Calculations on Fe2Ni2N (Cmmm) with DFT-LDA yield a density of states within about 0.2 eV of the Fermi level of 1.076 states/eV per atom, a spin polarisation near the Fermi level of -50.31 % and a largest spin moment on one atom of 1.910 μB.
With vdW-DF-C09, we obtain for Nb3Mo3CuAl (Pmm2) a volume of 15.7 Å³/atom.
Calculations on Fe3Sn (P63/mmc) with DFT (PBEsol) yield a volume of 13.2 Å³/atom. As measured, it has a volume of 13.98 Å³/atom (diffraction).
Calculations on Ti3MoCo2 (Fmm2) with SevenNet-0 (machine-learned potential) yield a volume of 14.5 Å³/atom.
With DFT (PBEsol), we obtain for Y2PtZn (P4/mmm) (-0.5% biaxial strain in the (001) plane) a density of states within about 0.2 eV of the Fermi level of 0.610 states/eV per atom, a mean Fermi velocity of 4.431 10⁵ m/s, an energy relative to the unstrained cell of 0.621 meV/atom and a mean in-plane stress, positive in tension of -0.764 GPa.
With HSE06@PBE, we obtain for a two-dimensional (2D) nanosheet of bismuth telluride (+3% uniaxial strain along a shortest lattice vector) an ionization energy of 5.64 eV.
With rigid-ion Morse (force field), we obtain for TiSnSi2O8 (Pmmm) a lowest optical phonon at the zone centre (negative if imaginary) of -202.1 cm⁻¹.
With PBE+U, we obtain for K6PbNiO5 (P-1) a formation energy of -1.40 eV/atom.
With DFT (PBE), we obtain for Li2CuP (Fm-3m) a density of states within about 0.2 eV of the Fermi level of 0.294 states/eV per atom and a mean Fermi velocity of 5.014 10⁵ m/s.
With PET-MAD-S 1.6 (machine-learned potential), we obtain for HfZr2TiO8 (Cmmm) (-2% biaxial strain in the (001) plane) an energy relative to the unstrained cell of 11.25 meV/atom and a mean in-plane stress, positive in tension of -7.613 GPa.
Calculations on a two-dimensional (2D) nanosheet of GST124 with DFT (PBE) yield a theoretical band gap of 0.44 eV.
Calculations on HgZn3S4 (Pm) (at 1.5 GPa) with DFT (PBEsol) yield a lattice constant a of 6.332 Å, a lattice constant b of 3.827 Å, a lattice constant c of 6.688 Å, a density of 5.380 g/cm³, a mean distance to the nearest neighbour of 2.328 Å and a shortest distance from Zn to its first shell of neighbours of 2.278 Å.
With rSCAN, we obtain for β-tridymite SiO2 (P63/mmc) (at 4 GPa) a volume of 16.4 Å³/atom. Experiment gives SiO2 (P63/mmc) at ambient pressure a volume of 15.23 Å³/atom (diffraction).
With DFT (PBE), we obtain for Pt3In3BC (Amm2) a lattice constant a of 3.191 Å, a lattice constant b of 6.773 Å, a lattice constant c of 15.95 Å, a density of 9.177 g/cm³ and a mean distance to the nearest neighbour of 2.358 Å.
Calculations on LiInSeTe (I212121) (+0.75% biaxial strain in the (001) plane) with DFT (PBE) yield a volume of 30.5 Å³/atom.
Calculations on Mo3NbS4Se4 (P3m1) with DFT (PBEsol) yield a theoretical band gap of 0.00 eV.
With DFT (PBEsol), we obtain for zinc blende gallium nitride (F-43m) (+1.2% biaxial strain in the (110) plane) (remark: without LO-TO splitting) a highest zone-center phonon frequency of 526 cm-1. When unstrained GaN (F-43m) is measured, the highest zone-centre phonon is 552 cm⁻¹.
With PBEsol+D3(BJ), we obtain for GaBPSb (P3m1) (+1.6% biaxial strain in the (10-10) plane) a volume of 19.1 Å³/atom.
With DFT (PBEsol), we obtain for rhombohedral barium titanate (+1.6% uniaxial strain along [0001]) (remark: doubtful) a mean electron effective mass of 1.18 m_e. When unstrained BaTiO3 (phase not stated) is measured, the electron mass is 10 m_e (smallest effective mass, slightly oxygen-deficient).
Calculations on CoCuGe2 (Pnnm) with PET-OMat-S (machine-learned potential) (remark: without LO-TO splitting) yield a highest zone-center phonon frequency of 306 cm-1.
With DFT (PBEsol), we obtain for Fe2PtNi2 (Cm) (-1.5% biaxial strain in the (001) plane) a lattice constant a of 8.295 Å, a lattice constant b of 2.565 Å, a lattice constant c of 6.287 Å, a density of 12.08 g/cm³, a mean distance to the nearest neighbour of 2.473 Å and a shortest distance from Ni to its first shell of neighbours of 2.449 Å.
Calculations on Lu2CdSe4 (Fd-3m) (+1.5% biaxial strain in the (110) plane, other dimensions held) with DFT (PBEsol) yield a mean distance to the nearest neighbour of 2.705 Å, a shortest distance from Lu to its first shell of neighbours of 2.796 Å and a longest distance from Lu to its first shell of neighbours of 2.802 Å.
Calculations on CoAgAl2 (P4/mmm) (+1% uniaxial strain along [001]) with DFT (PBEsol) yield a volume of 13.6 Å³/atom.
Calculations on Ti2TaNbB8 (Pmmm) with PET-OMat-S (machine-learned potential) yield a formation energy of -0.88 eV/atom.
With DFT (PBEsol), we obtain for Sn2ZrTiO6 (P4/mmm) a theoretical smallest direct gap of 1.123 eV.
Calculations on Sr2HfGeO6 (Fm-3m) with r2SCAN meta-GGA yield a volume of 12.3 Å³/atom.
Calculations on Ca2TaTiO6 (Fm-3m) (on the lattice of Sr2TaTiO6) with r2SCAN meta-GGA yield a density of states at the Fermi level of 0.220 states/eV per atom.
Calculations on W4SeTe7 (P3m1) (+1% biaxial strain in the (0001) plane) with rev-vdW-DF2 yield a volume of 25.2 Å³/atom.
With DFT (PBEsol), we obtain for orthorhombic InS (Pnnm) (started as P21/c) a formation energy of -0.55 eV/atom. Experiment gives it a formation enthalpy of -138.1 kJ/mol (298.15 K).
With r2SCAN meta-GGA, we obtain for TiMoN2 (P-6m2) a lowest optical phonon at the zone centre (negative if imaginary) of 239.2 cm⁻¹.
With rev-vdW-DF2, we obtain for GeY2Sb2Te7 (P3m1) (-3% biaxial strain in the (0001) plane) an energy relative to the unstrained cell of 13.78 meV/atom and a mean in-plane stress, positive in tension of -2.386 GPa.
With HSE03+SOC, we obtain for PbSnSe2 (R-3m) a theoretical smallest direct gap of 0.163 eV.